Simulation summary

| compound | symmetry | system | method | remark | result | experimental value |
|---|---|---|---|---|---|---|
| hexagonal Ti4SnSiN2 | P-6m2 | substitutional Cl impurity at the N site (Cl_N), 1 out of 8 | r2SCAN | - | cell parameter a 3.105 Å; mean dopant–neighbour distance over the 6 closest atoms 2.334 Å; change in average atomic volume 3.529 % | - |
| D022 VAl3 | I4/mmm | Re substituting for V, 1 in 9 | r2SCAN | - | cell parameter a 3.750 Å; lattice parameter c 8.209 Å; mean dopant–neighbour distance over the 12 closest atoms 2.752 Å; change in average atomic volume -0.092 % | - |
| rhombohedral GeBi2Te4 | R-3m | substitutional Rh impurity at the Ge site (Rh_Ge), 1 out of 4 | r²SCAN+rVV10 | - | cell parameter a 4.301 Å; lattice parameter c 41.80 Å; mean dopant–neighbour distance over the 6 closest atoms 2.756 Å; change in average atomic volume -1.922 % | - |
| tetragonal NdRuAsO | P4/nmm | - | PBEsol | - | cell parameter a 4.041 Å; lattice parameter c 8.145 Å; calculated density 8.397 g/cm3; average nearest-neighbor distance 2.358 Å; smallest interatomic separation 2.307 Å | a = 4.079 Å |
| tetragonal NaLiBa2H6 | P4/mmm | - | r2SCAN | - | cell parameter a 4.134 Å; lattice parameter c 8.203 Å | - |
| orthorhombic InS | Pnnm | Ga substituting for S, 1 in 16 | PBEsol | - | cell parameter a 3.927 Å; lattice parameter b 11.44 Å; lattice parameter c 3.922 Å; mean dopant–neighbour distance over the 3 closest atoms 2.728 Å; change in average atomic volume -4.498 % | - |
| A15 V3Sn | - | substitutional Rh impurity at the Sn site (Rh_Sn), 1 out of 8 | r2SCAN | - | cell parameter a 4.911 Å; mean dopant–neighbour distance over the 12 closest atoms 2.678 Å; change in average atomic volume -1.459 % | - |
| tetragonal Ag3Al5 | P4mm | substitutional Cd impurity at the Al site (Cd_Al) (site 5 of 5), 1 out of 20 | r2SCAN | - | cell parameter a 2.877 Å; lattice parameter c 15.91 Å; mean dopant–neighbour distance over the 12 closest atoms 2.891 Å; change in average atomic volume 1.041 % | - |
| cubic Ba2LuTaO6 | Fm-3m | substitutional La impurity at the Ba site (La_Ba), 1 out of 8 | r2SCAN | - | cell parameter a 8.366 Å; mean dopant–neighbour distance over the 12 closest atoms 2.873 Å; change in average atomic volume -0.682 % | - |
| tetragonal YRhPt2 | P4/mmm | - | r2SCAN | - | cell parameter a 4.037 Å; lattice parameter c 4.131 Å | - |
| monoclinic SrNiSn2 | P21/m | - | PBEsol | - | cell parameter a 4.560 Å; lattice parameter b 4.510 Å; lattice parameter c 9.502 Å; calculated density 6.717 g/cm3; average nearest-neighbor distance 2.739 Å; average nearest-neighbor distance around Sn (CN = 3) 2.658 Å | - |
| langasite-type Pb3Mn3P2TeO14 | - | substitutional Ge impurity at the P site (Ge_P), 1 out of 4 | HSE06 | not the ground state | cell parameter a 8.611 Å; lattice parameter c 5.307 Å; mean dopant–neighbour distance over the 4 closest atoms 1.755 Å; change in average atomic volume -0.199 % | - |
| Y3ZnGa2 | - | (110) film, ca. 10 Å thick | PBEsol | - | cell parameter a 4.954 Å; lattice parameter b 10.70 Å; average nearest-neighbor distance 3.004 Å; vertical distance between the top and bottom atoms 7.588 Å | - |
| RbZn4P3 | R-3m | - | r2SCAN | - | cell parameter a 4.025 Å; lattice parameter c 35.26 Å | - |
| tetragonal Ni3In | I4/mmm | - | PBEsol | - | cell parameter a 3.766 Å; lattice parameter c 7.034 Å; calculated density 9.685 g/cm3; average nearest-neighbor distance 2.576 Å; smallest interatomic separation 2.576 Å | - |
| trigonal InSiTe3 | P-31m | substitutional Fe impurity at the In site (Fe_In), 1 out of 6 | r²SCAN+rVV10 | - | cell parameter a 7.047 Å; lattice parameter c 7.207 Å; mean dopant–neighbour distance over the 6 closest atoms 2.854 Å; change in average atomic volume -1.206 % | - |
| orthorhombic UFe2B6 | Immm | - | PBEsol | - | cell parameter a 3.093 Å; lattice parameter b 6.026 Å; lattice parameter c 8.162 Å | a = 3.137, b = 6.181, c = 8.225 Å (single crystal, single-crystal X-ray diffraction, on the paper's own axes) |
| Ba2Ag5BiS6 | C2/m | As substituting for S (next to 3 Ag, 2 Ba and 1 Bi), 16.7% As | r2SCAN | - | cell parameter a 14.19 Å; lattice parameter b 4.156 Å; lattice parameter c 11.45 Å; mean dopant–neighbour distance over the 6 closest atoms 2.886 Å; change in average atomic volume 1.355 % | - |
| monoclinic Sr2MgPt2Sn3 | Cm | substitutional Cd impurity at the Sn site (Cd_Sn) (site 3 of 3), 1 out of 12 | r2SCAN | - | cell parameter a 11.50 Å; lattice parameter b 4.453 Å; lattice parameter c 7.694 Å; mean dopant–neighbour distance over the 3 closest atoms 2.893 Å; change in average atomic volume 0.122 % | - |
| Rb4HCl3 | Cmmm | - | r2SCAN | - | cell parameter a 9.213 Å; lattice parameter b 13.01 Å; lattice parameter c 4.601 Å | - |
| stannite-type Cu2HgGeS4 | - | substitutional Se impurity at the Ge site (Se_Ge), 1 out of 5 | r2SCAN | - | cell parameter a 5.488 Å; lattice parameter c 10.70 Å; mean dopant–neighbour distance over the 4 closest atoms 2.478 Å; change in average atomic volume 1.219 % | - |
| monoclinic MgZn7S4Se4 | Cm | substitutional I impurity at the S site (I_S) (site 2 of 4), 1 out of 8 | r2SCAN | doubtful: the cell may not be fully relaxed | cell parameter a 14.72 Å; lattice parameter b 3.992 Å; lattice parameter c 13.83 Å; mean dopant–neighbour distance over the 4 closest atoms 2.823 Å; change in average atomic volume 4.245 % | - |
| cubic VPt3 | Pm-3m | substitutional Cr impurity at the vanadium site (Cr_V), 1 out of 8 | r2SCAN | - | cell parameter a 3.898 Å; mean dopant–neighbour distance over the 12 closest atoms 2.772 Å; change in average atomic volume -0.080 % | - |
| Li2IrSi3 | P63/mmc | - | r2SCAN | - | cell parameter a 4.983 Å; lattice parameter c 7.869 Å; calculated density 5.697 g/cm3; average nearest-neighbor distance 2.557 Å; smallest interatomic separation 2.425 Å | a = 5.018, c = 7.84 Å (293 K, synchrotron powder X-ray diffraction) |